Q: What does HSE06@PBE give for a sheet of HfZrO$_3$Te (+2% uniaxial strain along the shortest lattice vector, other dimensions fixed)?
A: The calculated smallest direct gap is 1.556 eV.

When WO2Cl2 (Cc) is measured, the band gap is 2.8 eV (UV-vis diffuse reflectance).
Q: What does PBE0@PBE give for WO$_2$Cl$_2$ [Pmc2$_1$]?
A: The calculated smallest direct gap is 3.969 eV.

Experimentally, BiOCl (P4/nmm) at ambient pressure has a smallest direct gap of 3.5 eV (298 K, optical absorption).
Q: What does GW (G₀W₀@PBE) give for matlockite-type BiOCl (under 8 GPa pressure) (remark: doubtful: the result may have an error that comes from the set-up or the analysis)?
A: The calculated smallest direct gap is 3.402 eV.

Q: What does HSE06@PBE give for 2H-LiNbS2 [P63/mmc] (at 8 GPa)?
A: The calculated smallest direct gap is 2.061 eV.

Experiment gives unstrained BaTiO3 (Pm-3m) a band gap of 3.41 eV (thermal gap from high-temperature equilibrium conductivity (above 600 C), conductivity minimum vs PO2).
Task: estimate the HSE06 hybrid DFT result for cubic BaTiO3 [Pm-3m] (+0.8% biaxial strain in the (001) plane).
Answer: calculated smallest direct gap 3.128 eV

Measurements on Si (Fd-3m) find a smallest direct gap of 3.4 eV (298 K, at Γ).
Task: estimate the PBEsol0 result for diamond cubic Si.
Answer: calculated smallest direct gap 4.028 eV

Q: What does HSEsol give for ordered Y$_2$Hf$_{0.5}$Zr$_{0.5}$SiO$_7$ [Cm]?
A: The calculated smallest direct gap is 6.329 eV.

In the lab, NaF (Fm-3m) shows a band gap of 11.9 eV.
Task: estimate the r2SCAN meta-GGA result for B1 NaF.
Answer: calculated smallest direct gap 7.410 eV

Q: What does HSE06 hybrid DFT give for NaLiLa2Hf4O12 [P1]?
A: The calculated smallest direct gap is 5.496 eV.

Q: What does r2SCAN meta-GGA give for Hf2GeSiO8 [Cmm2] (+5.4% shear strain between [001] and [100])?
A: The calculated smallest direct gap is 3.418 eV.

Q: What does HSE06@PBE give for a sheet of GeSb$_2$Se$_4$?
A: The calculated smallest direct gap is 0.759 eV.

Q: What does AM05 give for ordered Ge$_{0.1}$Si$_{0.9}$ [R3m] (-2.25% (0001) biaxial strain)?
A: The calculated smallest direct gap is 1.595 eV.

Q: What does HSE06 hybrid DFT give for ordered Hf$_{0.5}$Ti$_{0.5}$O$_2$ [P4/nbm] (-2.4% (001) biaxial strain)?
A: The calculated smallest direct gap is 4.648 eV.

Task: estimate the HSE06@PBE result for MoSSe [P$\bar{6}$m2] (uniaxial [11$\bar{2}$0] strain of +2%).
Answer: calculated smallest direct gap 1.317 eV

Task: estimate the HSE06@PBE result for Si2GeN4 [P21/m].
Answer: calculated smallest direct gap 5.558 eV

Task: estimate the HSEsol result for a sheet of GaSb3SeTe5.
Answer: calculated smallest direct gap 0.892 eV